DFT results

A15 AuTa3
functional: DFT-LDA
volume: 16.9 Å³ per atom
observed: volume 17.78 Å³/atom (diffraction)

AsGeK (space group R3m)
functional: r²SCAN
volume: 27.3 Å³ per atom

As2F2O6Ti (space group P-3)
functional: HSE06+D3(BJ)
volume: 13.9 Å³ per atom

Cd5S3Te2 (space group I-4m2)
functional: Stillinger-Weber (force field)
volume: 28.2 Å³ per atom

AlC2Ti (space group P4/mmm)
functional: GGA-PBEsol
volume: 9.8 Å³ per atom

Co2Cu2In2TiZr (space group P-4m2), (110) in-plane biaxial strain of -1.6%
functional: r²SCAN+SOC
volume: 14.8 Å³ per atom

C3Ge2Si5 (space group I-4m2), (001) in-plane biaxial strain of -1.6%
functional: HISS
volume: 13.5 Å³ per atom

O4PbSi (space group P222_1)
functional: r²SCAN
volume: 17.7 Å³ per atom

BrILa2S2 (space group Pmm2)
functional: MACE-MPA-0+D3(BJ) (machine-learned potential)
remark: doubtful: it relaxed to a cell whose proportions differ from the given one's by over 8%
volume: 34.5 Å³ per atom

Ge2Si (space group I4_1/amd)
functional: Tersoff (force field)
volume: 21.7 Å³ per atom

Ag2GeMgSeTe3 (space group Cm)
functional: GGA-PBEsol
volume: 29.5 Å³ per atom

AlAu2Cu9 (space group P-3m1)
functional: r²SCAN+SOC
volume: 12.7 Å³ per atom

H2INa (space group P2_1/m)
functional: SevenNet-0+D3(BJ) (machine-learned potential)
volume: 22.9 Å³ per atom

K2S4SnSr (space group I-42m), (001) in-plane biaxial strain of -4.5%
functional: r²SCAN
volume: 25.1 Å³ per atom

GaPSe4 (space group P-42c), at 1.5 GPa
functional: r²SCAN+D3(BJ)
volume: 25.7 Å³ per atom

AgCuAl2 (space group I4/mmm)
functional: r²SCAN-L
volume: 14.9 Å³ per atom